We ran DFT-r2SCAN on Pt27Sc9B (P6_3/mcm) (spin polarisation off) and found that its calculated energy gap is 0.00 eV.
When the (001) facet of CrZn13O14 (P1) is calculated with PET-MAD, on structures that it relaxed and DFT didn't (remark: on the second side of (001), next to Cr), the dissociative adsorption barrier of gas-phase NH3 (MLIP, on MLIP-relaxed structures) is 0.28 eV, the MLIP activation barrier Ea for dissociation of adsorbed NH3 at MLIP-optimized geometries is 1.23 eV, the energy of the NH3 dissociation transition state, optimised and evaluated with a machine-learned interatomic potential is 0.28 eV and the dissociative adsorption energy of NH3 with fragments on neighboring sites, relaxed and evaluated with a machine-learned potential is -0.23 eV.
We ran DFT-PBEsol on barium nickel niobate (P6_3/mmc) and found that its magnetic moment per atom is 0.00 μB/atom. In experiments on Ba3NiNb2O9 (P-3m1), the saturation moment per atom is 0.1467 μB (polycrystal, in a saturating field, 1.4 K, high-field DC magnetization).
When the (001) facet of In3Te2Se2 (C2/m) is calculated with r2SCAN+rVV10, the work function φ is 4.69 eV.
We ran r2SCAN+rVV10 on ordered In0.75Ga0.25N (Pmn2_1) and found that its bulk elastic modulus is 156 GPa.
When the (101) facet of Bi2B3Br3 (I4/mcm) is calculated with r2SCAN+rVV10 (remark: perhaps lowered by a distortion), the surface energy γ is 0.20 J/m².
We ran DFT-r2SCAN on SnIrRuMn (P4_2/mmc) (remark: with spin-orbit coupling) and found that its E_compound − E_competing phases is 38 meV per atom.
When LaCs3F6 (Ia-3) (compare: mixture) is calculated with DFT-PBEsol, the V0 (PBEsol) is 26.76 Å³ per atom and the PBEsol formation energy is -3.264 eV atom⁻¹.